C8H8BiCl3N4 (P-1): calculated and measured properties

### Volume
| source | value | notes |
|---|---|---|
| r²SCAN+rVV10 | 12.87 Å³/atom | calculated |
| experiment | 13.29 Å³/atom | 100 K, diffraction |